Computed values

We ran PET-OMAD-S (machine-learned potential) on the Pt-Pd-Ag-In compound PtPdAgIn (space group Pmmm) and found that its volume is 16.2 Å³/atom.

When MgHg4Se2Te3 (space group R3m) is calculated with PBE0, the volume is 32.5 Å³/atom.

When Ta3Nb4 (space group I4/mmm) (-0.75% biaxial strain in the (110) plane) is calculated with GGA-PBEsol, the volume is 17.5 Å³/atom.

We ran HSE on the Zr-V-Co compound ZrVCo (space group Imma) (remark: doubtful: it relaxed to a cell whose proportions differ from the given one's by over 8%) and found that its volume is 14.7 Å³/atom.

When cubic InN (+2.4% strain applied along the [111] axis) is calculated with r²SCAN, the volume is 15.9 Å³/atom. In experiments on unstrained InN (P63mc), the volume is 15.39 Å³/atom (diffraction).

When AlBP2 (space group Cm) is calculated with r²SCAN, the volume is 15.8 Å³/atom.

When Rb3I2Cl (space group Cmcm) is calculated with PET-OMAD-S (machine-learned potential), the volume is 43.7 Å³/atom.

When the Hf-Rh-Zn-Ga compound Hf3Rh6Zn2Ga (space group Immm) is calculated with r2SCAN+rVV10, the volume is 15.0 Å³/atom.